[HSE] CsBi(SO4)2 (R-3): computed band gap = 5.97 eV
[HSE] Ge2TeI2 (R-3m): computed band gap = 1.66 eV
[r2SCAN+rVV10] RbSnVO4 (P3): computed band gap = 3.25 eV
[HSE] Ho2CrO6 (C2/c) (remark: 4f levels left out): computed band gap = 3.05 eV
[HSE] Ca2HfP2Br2 (R-3m): computed band gap = 0.54 eV
[HSE] KInZrBr6 (R3): computed band gap = 3.09 eV
[HSE06+D3] LaTeCl (P4/nmm): computed band gap = 1.04 eV
[HSE] Na2AuP (Cmcm): computed band gap = 0.77 eV
[r²SCAN] ThUC2 (R-3m): computed band gap = 0.00 eV
[r²SCAN] BaMoOsP2 (I-4m2): computed band gap = 0.00 eV
[r²SCAN] ScZrN (R3m): computed band gap = 0.00 eV
[DD-RSH-CAM with spin-orbit coupling] Ruddlesden-Popper barium orthoplumbate: computed band gap = 3.49 eV [measured: band gap = 1.45 eV (powder, diffuse reflectance)]
[HSE] BiInO4 (Cmmm): computed band gap = 0.73 eV
[HSE] Pb4HgTe5 (R-3m): computed band gap = 0.52 eV
[r²SCAN] KCuThSe3 (Cmcm): computed band gap = 1.95 eV
[HSE] BaSrTiO4 (I4mm): computed band gap = 3.44 eV